[HSE06 hybrid DFT] LaGaGe (space group P6/mmm): theoretical band gap = 0.00 eV
[HSE06 hybrid DFT] layered LiCoO2 (space group R-3m), +3.6% uniaxial strain along [1-100], other dimensions held: theoretical smallest direct gap = 4.234 eV
[rVV10] LiSe₃S₅ (space group P1): bulk modulus = 26 GPa
[r2SCAN meta-GGA] WRu₅N₃ (space group P3m1): formation energy = 0.38 eV/atom
[r2SCAN meta-GGA] Fe₁₀SiGe (space group C2/m): density of states within about 0.4 eV of the Fermi level = 0.566 states/eV per atom, spin polarisation near the Fermi level = -37.42 %, largest spin moment on one atom = 2.770 μB
[rev-vdW-DF2] Cu2Sb-type manganese aluminum germanide: theoretical band gap = 0.00 eV; vs measured: band gap 0 eV (metallic, no gap)
[DFT (PBEsol)] Ir₂PdPtO₈ (space group Immm): volume = 10.7 Å³/atom
[HSE06+BSE] KYO₂ (space group P6₃/mmc): refractive index at 589 nm with excitons = 1.986
[r2SCAN meta-GGA] Hf₅Ag (space group P4/mmm): theoretical band gap = 0.00 eV
[r2SCAN meta-GGA] Zr3Te (space group Pm-3n): volume = 22.0 Å³/atom
[r2SCAN meta-GGA] Ir₅Pt (space group Cmmm), +1% biaxial strain in the (001) plane: lattice constant a = 3.894 Å, lattice constant b = 11.73 Å, lattice constant c = 3.823 Å, density = 22.00 g/cm³, mean distance to the nearest neighbour = 2.696 Å, shortest distance from Ir to its first shell of neighbours = 2.680 Å
[HSE06 hybrid DFT] VMnGa (space group I4mm), -0.75% uniaxial strain along [001]: volume = 12.4 Å³/atom
[r2SCAN+D3(BJ)] BiSb₃STe₅ (space group Pm), +1.2% uniaxial strain along [001]: lattice constant a = 7.336 Å, lattice constant b = 4.226 Å, lattice constant c = 10.68 Å, density = 6.399 g/cm³, mean distance to the nearest neighbour = 2.920 Å, shortest distance from Bi to its first shell of neighbours = 2.946 Å
[r2SCANh] Mg2CdZnSe4 (space group P-4m2), -1% biaxial strain in the (110) plane: theoretical band gap = 2.77 eV
[DFT-LDA] B7P2Bi3Sb2 (space group R3m) (remark: doubtful: the gap is so narrow that the bands may be crossed or inverted): theoretical band gap = 0.14 eV
[r2SCAN meta-GGA] AgCuZnGeTe₄ (space group I-4), +1.5% biaxial strain in the (001) plane: lowest optical phonon at the zone centre (negative if imaginary) = 42.53 cm⁻¹
[MACE-MPA-0+D3(BJ) (machine-learned potential)] Ta3NbCo4Ge4 (space group P-43m): lowest optical phonon at the zone centre (negative if imaginary) = 102.2 cm⁻¹
[DFT (PBEsol)] Gd₃ZrO (space group P-4m2), -4.5% uniaxial strain along [001]: net magnetic moment = 0.00 μB/atom
[PET-OMat-S (machine-learned potential)] ZrPtNiGa (space group P-6m2): shear modulus (Hill average) = 55.59 GPa, Young's modulus (Hill average) = 149.3 GPa, elastic constant C11 = 231.1 GPa, elastic constant C12 = 136.4 GPa, elastic constant C13 = 103.2 GPa, elastic constant C33 = 277.5 GPa
[DFT-LDA] Ba₂ScAuO₆ (space group Fm-3m) (remark: doubtful: it includes the strain energy of another functional's geometry): formation energy = -2.52 eV/atom
[DFT (PBEsol)] cesium hydride (space group R3m): volume = 30.1 Å³/atom; vs measured: CsH (Fm-3m): volume 32.40 Å³/atom (diffraction)
[rVV10] Al₂Ge₄O₁₁ (space group P-1): hole mass (harmonic mean over directions) = 3.103 m_e, shear modulus (Hill average) = 31.82 GPa, Young's modulus (Hill average) = 78.94 GPa, Poisson's ratio (Hill average) = 0.240
[HSE06 hybrid DFT] cadmium telluride, +1.5% shear strain between [001] and [110]: mean distance to the nearest neighbour = 2.837 Å, shortest distance from Te to its first shell of neighbours = 2.837 Å, longest distance from Te to its first shell of neighbours = 2.847 Å
[DFT (PBEsol)] MgAl2Te4 (space group P-42m): formation energy = -0.51 eV/atom